Computed values

At the PBEsol level, HgGa2 in Fm-3m shows a volume of 21.8 Å³ per atom.
According to PBEsol, Ca$_{2}$NH in #166 has a volume of 15.6 Å³ per atom. As measured, Ca2NH (Fd-3m) has a volume of 16.28 Å³/atom (293 K, diffraction).
According to PET-OMat-S (machine-learned potential), ZrS in P4/nmm has a volume of 18.1 Å³ per atom. Measurements on ZrS (P4/nmm) find a volume of 19.88 Å³/atom (diffraction).
At the LDA level, Co$_{2}$HfSi$_{2}$ in #139 shows a volume of 12.6 Å³ per atom.